Computed values

lonsdaleite (carbon) was studied in LDA, where its cell volume per atom equals 5.6 Å³/atom. In the lab, it shows a volume of 5.56 Å³/atom (diffraction).